First-principles data

AgCr5O8 (space group Pmna) was studied in PBE+U, where its lattice constant a equals 6.108 Å, its lattice constant b equals 6.449 Å and its lattice constant c equals 8.079 Å. AlBi2FeO6 (space group R3) (at 20 GPa) was studied in DFT (PBEsol), where its lattice constant a equals 5.251 Å, its lattice constant c equals 12.42 Å, its density equals 10.03 g/cm³, its mean distance to the nearest neighbour equals 1.947 Å and its mean distance from the Al site to its 6 nearest neighbours equals 1.849 Å. rutile TiO2 (space group P42/mnm) (-1.2% biaxial strain in the (110) plane) was studied in DFT (PBE), where its lattice constant a equals 4.628 Å, its lattice constant c equals 2.930 Å, its density equals 4.227 g/cm³, its mean distance to the nearest neighbour equals 1.946 Å, its shortest distance from Ti to its first shell of neighbours equals 1.939 Å and its longest distance from Ti to its first shell of neighbours equals 2.007 Å. Measurements on unstrained TiO2 (rutile, P42/mnm) find a density of 4.17 g/cm³ (given as specific gravity). Measurements on unstrained TiO2 (tP6, P42/mnm) find a = 4.59 Å. cubic SnRbCsI6 (space group F-43m, No. 216) was studied in DFT (PBE), where its lattice constant a equals 11.96 Å, its density equals 4.270 g/cm³ and its mean distance to the nearest neighbour equals 3.202 Å. tetragonal RuNb was studied in DFT (PBEsol), where its lattice constant a equals 3.030 Å, its lattice constant c equals 3.366 Å, its density equals 10.43 g/cm³, its mean distance to the nearest neighbour equals 2.724 Å, its shortest distance from Ru to its first shell of neighbours equals 2.724 Å and its longest distance from Ru to its first shell of neighbours equals 3.366 Å. When it is measured, a = 3.11 Å (β' martensite, tetragonal, intermediate-temperature phase). orthorhombic Mn3VBa6O14 (space group Amm2, No. 38) was studied in PBE+U, where its lattice constant a equals 5.695 Å, its lattice constant b equals 5.694 Å and its lattice constant c equals 21.14 Å. Within DFT (PBEsol), an isolated sheet of CdI2 is found to have a lattice constant a of 4.218 Å, a mean distance to the nearest neighbour of 2.972 Å, a height between the outermost atoms of 3.408 Å, a shortest distance from Cd to its first shell of neighbours of 2.972 Å and a longest distance from Cd to its first shell of neighbours of 2.972 Å. orthorhombic Ga8PAs6Sb (space group Pmm2, No. 25) (+2% isotropic strain within the (001) plane) was studied in DFT (PBEsol), where its lattice constant a equals 8.219 Å, its lattice constant b equals 8.222 Å, its lattice constant c equals 5.565 Å, its density equals 5.123 g/cm³, its mean distance to the nearest neighbour equals 2.454 Å and its shortest distance from Ga to its first shell of neighbours equals 2.385 Å. Within DFT (PBEsol), orthorhombic Pb3Sn3Si2 (space group Pmm2, No. 25) (under 2 GPa) is found to have a lattice constant a of 4.346 Å, a lattice constant b of 4.446 Å, a lattice constant c of 13.02 Å, a density of 6.826 g/cm³, a mean distance to the nearest neighbour of 2.698 Å and a shortest distance from Pb to its first shell of neighbours of 2.668 Å. Within DFT (PBE), β-Ta (space group P4_2/mnm, No. 136) is found to have a lattice constant a of 10.24 Å, a lattice constant c of 5.336 Å, a density of 16.10 g/cm³, a mean distance to the nearest neighbour of 2.734 Å and a shortest distance from Ta to another atom of 2.661 Å. When it is measured, a = 10.194, c = 5.313 Å (tetragonal beta-uranium type, X-ray diffraction) and the density is 16.326 g/cm³ (β). BaCaSb4 (space group Pm) (-3% biaxial strain in the (100) plane) was studied in DFT (PBEsol), where its lattice constant a equals 4.888 Å, its lattice constant b equals 4.189 Å, its lattice constant c equals 8.990 Å, its density equals 6.144 g/cm³, its mean distance to the nearest neighbour equals 3.063 Å and its shortest distance from Sb to its first shell of neighbours equals 2.912 Å. Within PBE+D3(BJ), trigonal W2SeTe3 (space group P3m1, No. 156) (P3m1-ordered, unlike-pair fraction 20%) is found to have a lattice constant a of 3.443 Å, a lattice constant c of 13.50 Å, a density of 9.942 g/cm³ and a mean distance to the nearest neighbour of 2.665 Å.